Computed values

Q: What does AM05 give for spinel LiTi2O4 (Fd-3m) (remark: without LO-TO splitting)?
A: The maximum zone-center phonon frequency (no LO-TO splitting) is 628 1/cm.
Measurements on LiTi2O4 (Fd-3m) find a highest zone-centre phonon of 625 cm⁻¹ (at 294 K, by Raman scattering, on a single-crystalline film).

Q: What does LAK give for parascandolaite (KMgF3) (remark: without LO-TO splitting)?
A: The maximum zone-center phonon frequency (no LO-TO splitting) is 492 1/cm.
Measurements on it find a highest zone-centre phonon of 498 cm⁻¹ (cubic perovskite, highest of three infrared-active f1u modes, infrared absorption).

Task: estimate the r2SCANh result for KF (Fm-3m) (remark: without LO-TO splitting).
Answer: maximum zone-center phonon frequency (no LO-TO splitting) 195 1/cm
Experiment gives it a highest zone-centre phonon of 185.8 cm⁻¹.

Task: estimate the DFT-PBE result for α-Ti3AlC2 (remark: without LO-TO splitting).
Answer: maximum zone-center phonon frequency (no LO-TO splitting) 654 1/cm
Experiment gives it a highest zone-centre phonon of 658 cm⁻¹ (Raman scattering).

Q: What does vdW-DF2 give for B1 KI (remark: without LO-TO splitting)?
A: The maximum zone-center phonon frequency (no LO-TO splitting) is 101 1/cm.
Experimentally, KI (Fm-3m) has a highest zone-centre phonon of 101 cm⁻¹ (film, far-infrared transmission).

Task: estimate the r2SCAN+D3 result for tetragonal BiOI (P4/nmm, no. 129) (remark: without LO-TO splitting).
Answer: maximum zone-center phonon frequency (no LO-TO splitting) 449 1/cm

Q: What does PET-OMAD, harmonic, on a structure that the potential relaxed and DFT didn't give for Ag2WO4 (Pnn2, no. 34) (remark: without LO-TO splitting)?
A: The maximum zone-center phonon frequency (no LO-TO splitting) is 863 1/cm.
In the lab, Ag2WO4 (Fd-3m) shows a highest zone-centre phonon of 912 cm⁻¹ (powder, micro-Raman).

Task: estimate the rVV10 result for Co3O4 (Fd-3m, no. 227) (remark: without LO-TO splitting).
Answer: maximum zone-center phonon frequency (no LO-TO splitting) 621 1/cm
In the lab, it shows a highest zone-centre phonon of 691 cm⁻¹ (spinel, 312 K, A1g, Raman-active modes only).

Task: estimate the DFT-PBEsol result for brucite Mg(OH)2 (P-3m1) (remark: without LO-TO splitting).
Answer: maximum zone-center phonon frequency (no LO-TO splitting) 3675 1/cm
When it is measured, the highest zone-centre phonon is 3650 cm⁻¹ (layered 1T brucite type, Raman spectroscopy).

Task: estimate the revPBE result for cubic CdTe (remark: without LO-TO splitting).
Answer: maximum zone-center phonon frequency (no LO-TO splitting) 123 1/cm
Experiment gives it a highest zone-centre phonon of 141 cm⁻¹ (Raman scattering).

Q: What does PET-MAD, harmonic, on a structure that the potential relaxed and DFT didn't give for Be (P63/mmc, no. 194) (remark: without LO-TO splitting)?
A: The maximum zone-center phonon frequency (no LO-TO splitting) is 658 1/cm.

Q: What does DFT-PBEsol give for chalcopyrite CuInS2 (remark: without LO-TO splitting)?
A: The maximum zone-center phonon frequency (no LO-TO splitting) is 320 1/cm.
Experiment gives it a highest zone-centre phonon of 328 cm⁻¹ (infrared spectroscopy).

Q: What does r2SCAN+D4 give for 3C-GaP (remark: without LO-TO splitting)?
A: The maximum zone-center phonon frequency (no LO-TO splitting) is 365 1/cm.
Experimentally, GaP (F-43m) has a highest zone-centre phonon of 365 cm⁻¹ (zincblende, quoted experimental phonon frequency).

Q: What does DFT (r2SCAN) give for perovskite YTiO3 (remark: without LO-TO splitting)?
A: The maximum zone-center phonon frequency (no LO-TO splitting) is 607 1/cm.
Measurements on it find a highest zone-centre phonon of 650 cm⁻¹ (single crystal, 80 K, polarized Raman scattering).

Q: What does BEEF-vdW give for rocksalt LaS (Fm-3m, no. 225) (remark: without LO-TO splitting)?
A: The maximum zone-center phonon frequency (no LO-TO splitting) is 248 1/cm.

Q: What does BLYP give for YAG (Y3Al5O12) (Ia-3d) (remark: without LO-TO splitting)?
A: The maximum zone-center phonon frequency (no LO-TO splitting) is 820 1/cm.
Experiment gives it a highest zone-centre phonon of 857 cm⁻¹ (garnet, powder, 300 K, Raman spectroscopy).